Within r2SCAN+U, trigonal CuMn2F9 in P-3m1, #164 is found to have a maximum magnetic moment on an individual atom of 3.08 μ_B, a μ_0M of 0.43 T, a magnitude of the spin polarization at the Fermi level of 100 % and an energy by which FM order is favored over the best competing order of 15 meV per magnetic atom. Within r2SCAN+U, stoiberite (Cu5V2O10) is found to have a maximum magnetic moment on an individual atom of 0.65 μ_B, a μ_0M of 0.00 T and an energy by which FM order is favored over the best competing order of -16 meV per magnetic atom. Within hybrid DFT (HSE06), double perovskite strontium copper tellurate is found to have a maximum magnetic moment on an individual atom of 0.77 μ_B, a μ_0M of 0.00 T and an energy by which FM order is favored over the best competing order of -5 meV per magnetic atom. In the lab, it shows an ordered moment of 0.69 μB (for Cu, at 1.5 K, by neutron diffraction). tetragonal BaCu2V2O8 in I-42d, #122 was studied in r2SCAN+U, where its maximum magnetic moment on an individual atom equals 0.71 μ_B, its μ_0M equals 0.00 T and its energy by which FM order is favored over the best competing order equals -13 meV per magnetic atom. Within DFT (r2SCAN), tetragonal Eu2Pd3AuGe4 in P-4m2, #115 is found to have a maximum magnetic moment on an individual atom of 6.77 μ_B, a μ_0M of 0.00 T, a magnitude of the spin polarization at the Fermi level of 0.00 % and an energy by which FM order is favored over the best competing order of -11.6 meV per magnetic atom. Within DFT (r2SCAN), Mn2CoAl2B2 in Cmmm is found to have a maximum magnetic moment on an individual atom of 2.33 μ_B, a μ_0M of 0.00 T, a magnitude of the spin polarization at the Fermi level of 0.00 % and an energy by which FM order is favored over the best competing order of -56 meV per magnetic atom. tetragonal MnRuGa2 in P4/mmm, #123 was studied in DFT (r2SCAN), where its maximum magnetic moment on an individual atom equals 3.31 μ_B, its μ_0M equals 0.00 T, its magnitude of the spin polarization at the Fermi level equals 0.00 % and its energy by which FM order is favored over the best competing order equals -13 meV per magnetic atom. tetragonal CaCoIn5 in P4/mmm, #123 was studied in DFT (r2SCAN), where its maximum magnetic moment on an individual atom equals 1.05 μ_B, its μ_0M equals 0.00 T, its magnitude of the spin polarization at the Fermi level equals 0.00 % and its energy by which FM order is favored over the best competing order equals -28 meV per magnetic atom. orthorhombic Mn5Ga in Cmmm, #65 was studied in DFT (r2SCAN), where its maximum magnetic moment on an individual atom equals 3.84 μ_B, its μ_0M equals 0.00 T, its magnitude of the spin polarization at the Fermi level equals 0.00 % and its energy by which FM order is favored over the best competing order equals -144 meV per magnetic atom. monoclinic Mn5O8 in C2/m, #12 was studied in PBE0, where its maximum magnetic moment on an individual atom equals 4.13 μ_B, its μ_0M equals 0.00 T and its energy by which FM order is favored over the best competing order equals -18 meV per magnetic atom. In the lab, it shows an ordered moment of 2.4 μB (for Mn, 9 K, neutron powder diffraction). tetragonal CuCrZrSe4 in P4_122, #91 was studied in DFT (r2SCAN), where its maximum magnetic moment on an individual atom equals 2.92 μ_B, its μ_0M equals 0.00 T and its energy by which FM order is favored over the best competing order equals -1 meV per magnetic atom. Within hybrid DFT (HSE06), Rb2AgVCl6 in I4/m (remark: the magnetic order is undecided) is found to have a maximum magnetic moment on an individual atom of 1.76 μ_B, a μ_0M of 0.00 T and an energy by which FM order is favored over the best competing order of 0.0 meV per magnetic atom. monoclinic Eu2IrGa3 in Cm, #8 was studied in DFT (r2SCAN), where its maximum magnetic moment on an individual atom equals 6.75 μ_B, its μ_0M equals 1.24 T, its magnitude of the spin polarization at the Fermi level equals 43 % and its energy by which FM order is favored over the best competing order equals 4 meV per magnetic atom. orthorhombic MnNi2 in Cmmm, #65 was studied in DFT (r2SCAN) (remark: the magnetic order is undecided), where its maximum magnetic moment on an individual atom equals 3.55 μ_B, its μ_0M equals 1.65 T, its magnitude of the spin polarization at the Fermi level equals 47 % and its energy by which FM order is favored over the best competing order equals 3 meV per magnetic atom. tetragonal LiCuPO4 in I-4, #82 was studied in r2SCAN+U, where its maximum magnetic moment on an individual atom equals 0.74 μ_B, its μ_0M equals 0.15 T and its energy by which FM order is favored over the best competing order equals 1 meV per magnetic atom. NiNb4S8 in P63/mmc was studied in r2SCAN+rVV10, where its maximum magnetic moment on an individual atom equals 1.20 μ_B, its μ_0M equals 0.09 T, its magnitude of the spin polarization at the Fermi level equals 6 % and its energy by which FM order is favored over the best competing order equals 29 meV per magnetic atom. rhombohedral LiCa3RuO6 in R-3c, #167 was studied in DFT (r2SCAN), where its maximum magnetic moment on an individual atom equals 1.54 μ_B, its μ_0M equals 0.00 T and its energy by which FM order is favored over the best competing order equals -38 meV per magnetic atom. Within r2SCAN+U, triclinic Li2FeW2O8 in P-1, #2 is found to have a maximum magnetic moment on an individual atom of 3.42 μ_B, a μ_0M of 0.00 T and an energy by which FM order is favored over the best competing order of -2 meV per magnetic atom. orthorhombic Gd3GaO6 in Cmc2_1, #36 was studied in DFT (r2SCAN) (remark: the magnetic order is undecided), where its maximum magnetic moment on an individual atom equals 6.86 μ_B, its μ_0M equals 0.00 T and its energy by which FM order is favored over the best competing order equals -4 meV per magnetic atom. Within DFT (r2SCAN), hexagonal Sr3CrSe5 in P6_3/mcm, #193 is found to have a maximum magnetic moment on an individual atom of 2.88 μ_B, a μ_0M of 0.00 T, a magnitude of the spin polarization at the Fermi level of 0.00 % and an energy by which FM order is favored over the best competing order of -21 meV per magnetic atom. orthorhombic La3SnSi in Cmcm, #63 was studied in r2SCAN+rVV10, where its maximum magnetic moment on an individual atom equals 0.24 μ_B, its μ_0M equals 0.00 T, its magnitude of the spin polarization at the Fermi level equals 0.00 % and its energy by which FM order is favored over the best competing order equals -10 meV per magnetic atom. trigonal K2LiRuH6 in P-3m1, #164 was studied in DFT (r2SCAN) (remark: the magnetic order is undecided), where its maximum magnetic moment on an individual atom equals 0.51 μ_B, its μ_0M equals 0.08 T and its energy by which FM order is favored over the best competing order equals 0.0 meV per magnetic atom. wurtzite manganese(II) oxide in P6_3mc, #186 was studied in r2SCAN+U, where its maximum magnetic moment on an individual atom equals 4.01 μ_B, its μ_0M equals 0.00 T and its energy by which FM order is favored over the best competing order equals -139 meV per magnetic atom. As measured, MnO (Fm-3m) has an ordered moment of 4.79 μB (for Mn). CeCo4B4 in P42/nmc was studied in DFT (r2SCAN), where its maximum magnetic moment on an individual atom equals 0.83 μ_B, its μ_0M equals 0.00 T, its magnitude of the spin polarization at the Fermi level equals 0.00 % and its energy by which FM order is favored over the best competing order equals -12 meV per magnetic atom.